## Ti2InC MAX phase
PBEsol results
ΔH_f: -0.8 eV per atom

## gamma TiAl
HSE06+D3 results
ΔH_f: -0.5 eV per atom
experiment: formation enthalpy -72.7 kJ/mol

## corundum-type Mg4Ta2O9
r2SCAN results
ΔH_f: -3.1 eV per atom

## Au3 Tm1 (Pmmn, no. 59), r²SCAN-relaxed geometry
RPA results
ΔH_f: -0.7 eV per atom

## orthorhombic PbHfO3 (Pbam, no. 55)
r²SCAN0 results
ΔH_f: -2.8 eV per atom

## Br3 Ga1 (P2_1/c, no. 14)
LAK results
ΔH_f: -1.0 eV per atom
experiment: Br3 Ga1 (phase not stated): formation enthalpy -92.4 kcal/mol (298 K)

## CsCl-type TlI
B3LYP results
ΔH_f: -0.8 eV per atom
experiment: TlI (Cmcm): formation enthalpy -123.8 kJ/mol, or -0.6416 eV/atom (298 K)

## In1 P2 Se6 Tl1 (P-1, no. 2)
RPBE results
remark: it relaxed far from the starting structure
ΔH_f: -0.3 eV per atom

## Cl3 Y1 (C2/m, no. 12)
revPBE+D3 results
ΔH_f: -2.4 eV per atom
experiment: formation enthalpy -234.8 kcal/mol (298 K, solution calorimetry)

## FeB-type ThSi
HSE06 results
ΔH_f: -0.8 eV per atom
experiment: formation enthalpy -126 kJ/mol (298 K)

## Al1 I3 (P2_1/c, no. 14)
r²SCAN+D3 results
ΔH_f: -0.7 eV per atom
experiment: formation enthalpy -75.2 kcal/mol (298 K)

## B20 RuGe
LDA results
ΔH_f: -0.3 eV per atom

## HfAg (P4/nmm)
r²SCANh results
ΔH_f: -0.1 eV per atom

## Cl3 Ga1 (C2/m, no. 12)
HSEsol results
ΔH_f: -1.2 eV per atom
experiment: formation enthalpy -525 kJ/mol (298 K, thermochemical tables)

## Nb2 O15 Pb2 Se4 (C2/c, no. 15)
revPBE+D3 results
remark: D3 may have made this false
ΔH_f: -1.4 eV per atom

## Si2 Zr1 (Cmcm, no. 63)
BEEF-vdW, with its ensemble's spread results
ΔH_f: -0.6 eV per atom
experiment: formation enthalpy -162 kJ/mol

## Rb4Ge(P2S6)2 (C2/c)
vdW-DF3-opt2 results
ΔH_f: -0.7 eV per atom

## Cs4Ge(P2Se6)2 (Pca21)
HSEsol results
ΔH_f: -0.7 eV per atom

## Au1 Eu1 Sb1 (P6_3/mmc, no. 194)
PBE+D3 results
ΔH_f: -0.9 eV per atom

## CrB-type PrNi
r²SCANh results
ΔH_f: -0.2 eV per atom
experiment: formation enthalpy -0.291 eV per atom (by direct synthesis calorimetry)

## Lu5 Si3 (P6_3/mcm, no. 193)
optB86b-vdW results
ΔH_f: -0.7 eV per atom

## PbCl2-type BaBr2
r2SCAN results
ΔH_f: -2.5 eV per atom
experiment: formation enthalpy -757.2 kJ/mol (quoted from a thermochemical compilation)

## Ga2 Ge1 Na2 S6 (Fdd2, no. 43)
PBE results
ΔH_f: -0.8 eV per atom

## C15 NbCr2
PBEsol results
ΔH_f: 0.0 eV per atom
experiment: formation enthalpy -5 kcal/mol (298 K)